Simulation summary

- Hg1 Mg2 Se1 Te4 Zn2 in Cm: GGA-PBEsol (remark: doubtful: the gap is so narrow that the bands may be inverted) me* 0.06 m₀
- Br5 Cl1 Cr1 Cs2 in I4mm, ferromagnetic (001) planes stacked antiferromagnetically: HSE06 maximum local spin moment 2.440 μB
- Au1 Nb6 Pd3 in Amm2: r2SCAN+SOC mean atomic volume 17.0 Å3/atom
- Co2 La2 Mg1 in Cmmm: WC DOS near EF (about ±0.2 eV) 1.192 states/eV per atom, spin polarization near EF -30.04 %, maximum local spin moment 0.774 μB
- Al2 Ta1 in P6422: r²SCAN density 7.840 g/cm^3, mean nearest-neighbour distance 2.710 Å, lattice constant a 4.988 Å, unit-cell edge length c 6.927 Å, Al-site bond length averaged over the 10 nearest neighbours 2.819 Å
- B1 Co1 in Pnma, +4.5% [100]/[010] shear strain: r²SCAN calculated bandgap 0.00 eV; vs measured: unstrained B1 Co1 (Pnma): band gap 0 eV (a metal, no gap)
- Al5 Co1 Nb1 Ru5 in I-4m2: HSE06 mean atomic volume 13.3 Å3/atom
- Al1 Cu1 F5 in Immm: r²SCAN net magnetization 0.14 μB/atom
- Br5 Cs1 Sn2 in I4/mcm: PBE0-1/3 calculated smallest direct gap 4.531 eV; vs measured: optical gap 3.3 eV (powder, diffuse reflectance)
- MoSn3S2Se6 in P3m1: rev-vdW-DF2 (remark: doubtful: the average over energy may be far from the value at the Fermi level itself, and can even change the other way) DOS near EF (about ±0.4 eV) 0.354 states/eV per atom
- Ba3 Ge2 O6 Sr1 in P-3m1: EV93 hole effective mass (harmonic mean over directions) 1.145 m₀
- hcp Nb in P63/mmc: LDA DOS near EF (about ±0.2 eV) 1.305 states/eV per atom, mean carrier speed at the Fermi energy 5.218 10⁵ m/s
- Bi4 S2 Se1 Te3 in Imm2: HSE06 DOS near EF (about ±0.2 eV) 0.296 states/eV per atom
- Mn1 Te4 Ti1 in P-3m1, +3% equibiaxial strain in (0001): vdW-DF-cx DOS near EF (about ±0.2 eV) 0.647 states/eV per atom, spin polarization near EF 0.33 %, maximum local spin moment 3.131 μB
- H1 La1 Se1 in P-6m2: BEEF-vdW me* 0.45 m₀
- Al1 La2 Te1 in R-3m: HSE06 θD^el 220.9 K
- scheelite-type CaMoO4 in I41/a, ε_biax = +2% in the (001) plane, all other strains zero: SCAN calculated bandgap 3.76 eV; vs measured: unstrained CaMoO4 (I41/a): band gap 4.76 eV (single crystal, optical absorption edge)
- Nb6 Pt7 in R-3m: AM05 DOS near EF (about ±0.4 eV) 0.855 states/eV per atom
- Al1 In2 N3 in Cm: MACE-MPA-0 (machine-learned potential) mean atomic volume 14.1 Å3/atom
- K2 Mg1 S4 Sn1 in P-42m: SevenNet-l3i5 (machine-learned potential) (remark: without LO-TO splitting) ω_max(Γ) 321 cm-1
- Fe1 Ge3 Ir4 Sr2 in P-4m2: vdW-DF-C09 net magnetization 0.32 μB/atom
- Re1 S2 Se1 Sn1 Te1 in Cm, -3% equibiaxial strain in (010): r²SCAN calculated bandgap 0.00 eV
- Au3 W1 in Pmmn: BLYP mean atomic volume 18.2 Å3/atom
- Mo1 Ni2 Te6 in C2/m: r2SCAN+rVV10 (remark: not the ground state) Ni-site bond length averaged over the 8 nearest neighbours 2.899 Å
- B4 Nb3 in Immm: HSE06 E_f -0.91 eV atom⁻¹
- Be2Si2NAs3 in C2: HSE06 density 4.204 g/cm^3, mean nearest-neighbour distance 1.973 Å, lattice constant a 10.99 Å, unit-cell parameter b 5.033 Å, unit-cell edge length c 5.004 Å, conventional-cell β 116.7 deg
- Co1 Cr1 F6 in R-3: r²SCAN net magnetization 0.12 μB/atom
- ScAgGa in P-6m2: GGA-PBEsol wavenumber of the lowest-lying optical phonon at the Brillouin zone centre (negative if imaginary) 94.11 cm-1, reflectance R at λ = 589 nm 48.58 %, refractive index at 589 nm 2.123, imaginary part of the refractive index at 589 nm 2.600, refractive index at 193 nm 1.133, imaginary part of the refractive index at 193 nm 2.181
- Al1 B3 Ga4 P8 in Pmm2: PET-OMat-S (machine-learned potential) wavenumber of the lowest-lying optical phonon at the Brillouin zone centre (negative if imaginary) 72.38 cm-1
- Hf1 N2 Nb3 in P4mm: HSE06 K0 230 GPa
- zircon-type LuVO4 in I41/amd: GGA-PBEsol c33 317.2 GPa, c44 46.51 GPa, Poisson's ratio (Voigt–Reuss–Hill average) 0.334, polycrystalline longitudinal sound velocity 5.905 km/s, polycrystalline shear wave velocity 2.947 km/s, θD^el 421.9 K
- delafossite CuInO2, +4.5% [1-100]/[11-20] shear strain: optB86b-vdW (remark: doubtful) hole effective mass (harmonic mean over directions) 2.059 m₀